DFT results

- B2NP [No. 25]: PBE+D3(BJ) a-axis lattice constant 2.825 angstrom, b 6.739 angstrom, lattice parameter c 5.032 angstrom, calculated density 2.309 g/cm^3, average nearest-neighbor distance 1.557 angstrom
- ordered Ga0.5Al1.5O3 [No. 8]: GW (G₀W₀@PBEsol) computed smallest valence-to-conduction band gap at the same k-point 5.621 eV; vs measured: Ga0.5Al1.5O3 (alloy, R-3c): band gap = 7.88 eV (film, XPS energy-loss onset)
- L12 VPt3: LDA near-Fermi-level density of states (DOS, window half-width ≈ 0.2 eV) 1.149 states/eV per atom, Fermi velocity averaged over the Fermi surface 2.553 10⁵ m/s, spin polarisation near the Fermi level 73.87 %, largest local magnetic moment (spin contribution) 1.457 μ_B; vs measured: VPt3 (phase not stated): ordered moment = 1 μB (for V, 1.7 K, atomically ordered)
- ordered Cs0.5Na0.5F [No. 166]: HSE06@PBE computed bandgap 7.52 eV
- La7Ni3 [No. 186], +2% (10-10) biaxial strain: optB86b-vdW near-Fermi-level density of states (DOS, window half-width ≈ 0.4 eV) 1.194 states/eV per atom
- GdS [Fm-3m]: MACE-MPA-0 (machine-learned potential) (remark: not the ground state) bulk modulus 78 GPa; vs measured: bulk modulus = 120 GPa
- CrMnTe2 [No. 51], optimized starting from Pmc2_1: PBE volume per atom 22.8 Å³ per atom
- Ge3SSe2 [No. 164]: LDA isotropic shear modulus μ (Hill approximation) 54.67 GPa, Hill-averaged Young's modulus 130.7 GPa, elastic stiffness c11 140.1 GPa, elastic stiffness c12 28.19 GPa, elastic stiffness c13 46.73 GPa, elastic stiffness c33 119.9 GPa
- MgHfSi2O7 [C2]: PBE computed smallest valence-to-conduction band gap at the same k-point 4.856 eV
- HfSnO4 [Cmmm]: PBEsol calculated density 8.085 g/cm^3, average nearest-neighbor distance 2.075 angstrom, a-axis lattice constant 6.780 angstrom, b 6.835 angstrom, lattice parameter c 3.202 angstrom, d_min(Sn–any atom) 2.071 angstrom
- Sc2O2S [P63/mmc], +1% uniaxial strain along [1-100]: PBEsol computed smallest valence-to-conduction band gap at the same k-point 2.621 eV
- MgGeN2 [No. 166], (0001) biaxial strain, ε∥ = +2%, ε⊥ = 0: vdW-DF-C09 lowest optical phonon frequency at Γ (imaginary shown as negative) 211.5 cm⁻¹
- Cd2MgSSe2 [I-4m2]: r²SCAN electron effective mass m* 0.17 mₑ
- ceria (CeO2), -2% (111) biaxial strain: MS2 computed bandgap 2.26 eV; vs measured: unstrained CeO2 (Fm-3m): band gap = 3.2 eV (bulk)
- KAgBrI [No. 160], pressurized to 1.5 GPa: GLLB-SC electron effective mass m* 0.33 mₑ
- K3W2OBr10 [No. 139]: PBEsol formation energy from the elements -1.22 eV/atom
- MgAg [No. 166], -3% (0001) biaxial strain: SevenNet-l3i5 (machine-learned potential) volume per atom 18.4 Å³ per atom; vs measured: unstrained MgAg (Pm-3m): volume = 17.64 Å³/atom (diffraction)
- CrZnSSe [No. 8]: PBEsol (remark: not the ground state; doubtful: it includes the strain energy of another functional's geometry) formation energy from the elements -0.39 eV/atom
- Hf2CoRu3Si4 [No. 21], at the lattice parameters of Hf2CoNi3Si4: PBE near-Fermi-level density of states (DOS, window half-width ≈ 0.2 eV) 0.605 states/eV per atom
- SnO [Cmce]: rev-vdW-DF2 electron effective mass m* 0.30 mₑ
- InS [C2/m]: PBE+D3(BJ) lowest optical phonon frequency at Γ (imaginary shown as negative) 54.15 cm⁻¹
- BiSe [No. 14]: LDA near-Fermi-level density of states (DOS, window half-width ≈ 0.2 eV) 0.332 states/eV per atom, isotropic shear modulus μ (Hill approximation) 13.21 GPa, Hill-averaged Young's modulus 35.34 GPa, energy relative to the P-3m1 phase 141.7 meV/atom, Poisson's ratio (Voigt–Reuss–Hill average) 0.337, polycrystalline longitudinal elastic wave velocity vl 2.558 km s⁻¹
- cubic HfO2 [No. 225]: PBEsol volume per atom 10.7 Å³ per atom; vs measured: volume = 11.15 Å³/atom (diffraction)
- VPtSi [No. 216]: LDA near-Fermi-level density of states (DOS, window half-width ≈ 0.2 eV) 0.925 states/eV per atom, Fermi velocity averaged over the Fermi surface 1.677 10⁵ m/s, spin polarisation near the Fermi level 82.77 %, largest local magnetic moment (spin contribution) 0.860 μ_B
- NiAg [No. 187]: PET-OMat-S (machine-learned potential) isotropic shear modulus μ (Hill approximation) 50.71 GPa, Hill-averaged Young's modulus 134.6 GPa, elastic stiffness c11 212.5 GPa, elastic stiffness c12 105.3 GPa, elastic stiffness c13 76.06 GPa, elastic stiffness c33 225.9 GPa
- Sr2HfNbO6 [No. 123]: MACE-MPA-0 (machine-learned potential) isotropic shear modulus μ (Hill approximation) 82.76 GPa, Hill-averaged Young's modulus 212.2 GPa, elastic stiffness c11 330.8 GPa, elastic stiffness c12 74.92 GPa, elastic stiffness c13 82.31 GPa, elastic stiffness c33 318.2 GPa
- Hf3Zr4Ge [No. 25], at the lattice parameters of Hf3Zr4Sn: LDA computed bandgap 0.00 eV
- NbWVSi6 [No. 42]: rev-vdW-DF2 computed bandgap 0.00 eV
- Cs2CdPbBr6 [No. 123], -1.5% (100) biaxial strain: GLLB-SC computed bandgap 1.37 eV
- ordered Ge0.75Si0.25O2 [No. 3], +4.5% axial strain along [100] at fixed cross-section: PBE ε(0) 17.0
- AlNbRu6 [No. 123], +2.4% (001) biaxial strain: PBEsol near-Fermi-level density of states (DOS, window half-width ≈ 0.2 eV) 1.364 states/eV per atom, elastic strain energy 13.77 meV/atom, average in-plane stress (σxx + σyy)/2 (tensile > 0) 6.069 GPa
- rock-salt GeSe: PBEsol volume per atom 21.5 Å³ per atom; vs measured: GeSe (Pnma): volume = 22.91 Å³/atom (diffraction)